Q: What does LDA give for a two-dimensional crystal of 4H(b)-TaSe<sub>2</sub> (2 monolayers)?
A: The average DOS within approximately ±0.2 eV of the Fermi level is 0.679 states/eV per atom.

Task: estimate the LDA result for the As<sub>S</sub> defect (site 1 of 2) in Hf<sub>3</sub>S<sub>4</sub>Se<sub>2</sub> (space group P-3m1) (doped with 6.25% arsenic).
Answer: calculated energy separation between the highest filled and lowest empty states 0.000 eV

Task: estimate the r2SCAN+D3(BJ) result for the Al<sub>Te</sub> defect (3-fold site) in Te<sub>6</sub>O<sub>11</sub>Br<sub>2</sub> (space group Cmcm) (1 out of 12).
Answer: net μ<sub>spin</sub> per cell 0.998 μB and largest local spin magnetic moment μ<sub>spin</sub> 0.110 μB

Q: What does r2SCAN+D4 give for a two-dimensional crystal of Bi<sub>3</sub>SbTe<sub>6</sub> (space group Cm) (3 monolayers)?
A: The electron effective mass m* is 0.11 mₑ.

Task: estimate the PBEsol result for the (100) surface plane of ordered In<sub>0.6</sub>Ga<sub>0.4</sub>As (space group Imm2) (slab thickness = 6.3 Å).
Answer: surface formation energy 0.62 J m⁻²

Task: estimate the PBE result for the Va<sub>Al</sub><sup>0</sup> defect in ReO3-type AlF<sub>3</sub> (32-atom host supercell).
Answer: net μ<sub>spin</sub> per cell 3 μB and largest local spin magnetic moment μ<sub>spin</sub> 0.380 μB

Q: What does r2SCAN give for NbW2V3C3 (space group R3)?
A: The D<sub>calc</sub> is 10.07 g cm⁻³, the nearest-neighbor distance averaged over all atoms is 2.060 Å, the unit-cell parameter a is 5.172 Å, the c is 13.87 Å, the average distance d<sub>avg</sub> from Nb to the 3 nearest atoms is 2.171 Å and the average distance d<sub>avg</sub> from W to the 3 nearest atoms is 2.122 Å.

Q: What does PET-OMat-S (machine-learned potential) give for Cd<sub>12</sub>S<sub>9</sub>Te<sub>2</sub>Se (space group P31m)?
A: The polycrystalline shear wave velocity is 1.811 km s⁻¹ and the Debye temperature from elastic constants is 199.6 K.

Q: What does PET-OMat-S (machine-learned potential) give for cubic SrSi<sub>2</sub>?
A: The average volume per atom is 23.5 Å3/atom.
When it is measured, the volume is 23.26 Å³/atom (diffraction).

Task: estimate the PBEsol result for Ge2SiN4 (space group Imma).
Answer: unit-cell parameter a 5.687 Å, lattice parameter b 5.715 Å and c 8.069 Å

Q: What does LDA give for Li2MnFeV2O8 (space group C2/m)?
A: The largest local spin magnetic moment μ<sub>spin</sub> is 4.179 μB.

Task: estimate the r2SCAN result for CdScInSe<sub>4</sub> (space group P222).
Answer: average volume per atom 29.5 Å3/atom

Task: estimate the PET-OMat-S (machine-learned potential) result for the Va<sub>W</sub><sup>0</sup> defect in WMoSSe<sub>3</sub> (space group P3m1) (pure-element reservoirs, 24-atom supercell) (remark: doubtful: it includes the strain energy of another functional's geometry).
Answer: E<sub>form</sub> 4.73 eV

Task: estimate the PBE+D3(BJ) result for a two-dimensional crystal of tellurite (TeO<sub>2</sub>) (1-layer).
Answer: electron effective mass m* 0.52 mₑ

Task: estimate the PBEsol result for the (11-20) surface of HfZrCO (space group R3m) (6.5 Å film).
Answer: work function 3.36 eV

Q: What does HSE06@PBE give for the (0001) surface plane of SnO<sub>2</sub> (space group P3<sub>2</sub>21) (slab thickness = 10.6 Å)?
A: The calculated lowest direct band-gap energy E<sub>dir</sub> is 3.281 eV.
Experiment gives bulk SnO2 (rutile, P42/mnm) a band gap of 3.5 eV.

Q: What does WC give for the (0001) surface plane of rhombohedral Sb (space group R-3m) (slab thickness = 7.3 Å)?
A: The average DOS within approximately ±0.2 eV of the Fermi level is 0.096 states/eV per atom.

Task: estimate the GLLB-SC result for a two-dimensional crystal of ordered MoS<sub>0.5</sub>Se<sub>1.5</sub> (space group P2<sub>1</sub>/m) (2 monolayers).
Answer: hole eff. mass (directional harmonic avg.) 1.243 mₑ

Q: What does PBEsol give for Co<sub>3</sub>NiSi<sub>8</sub> (space group Pmmm)?
A: The average DOS within approximately ±0.4 eV of the Fermi level is 0.262 states/eV per atom.

Task: estimate the RPBE result for the (001) surface of RuCoAl2 (space group P21) (9.3 Å film).
Answer: work function 4.38 eV

Q: What does MACE-MPA-0 (machine-learned potential) give for the (11-20) surface of wurtzite ZnTe (space group P63mc) (10.9 Å film)?
A: The surface formation energy is 0.16 J m⁻².
In the lab, ZnTe (F-43m) shows a surface energy of 0.56 J/m² ((110) face, fracture energy, fracture experiments).

Q: What does PBE give for the (110) surface plane of KAg<sub>3</sub>Se<sub>2</sub> (space group C2/m) (slab thickness = 4.2 Å)?
A: The surface formation energy is 0.21 J m⁻².

Task: estimate the LDA result for the (11-20) surface of Sc2InAlN4 (space group R-3m) (7.9 Å film).
Answer: CBM depth below vacuum 3.32 eV

Q: What does PBE give for the (11-20) surface plane of PtIr (space group R-3m) (slab thickness = 8.2 Å)?
A: The work function is 5.17 eV.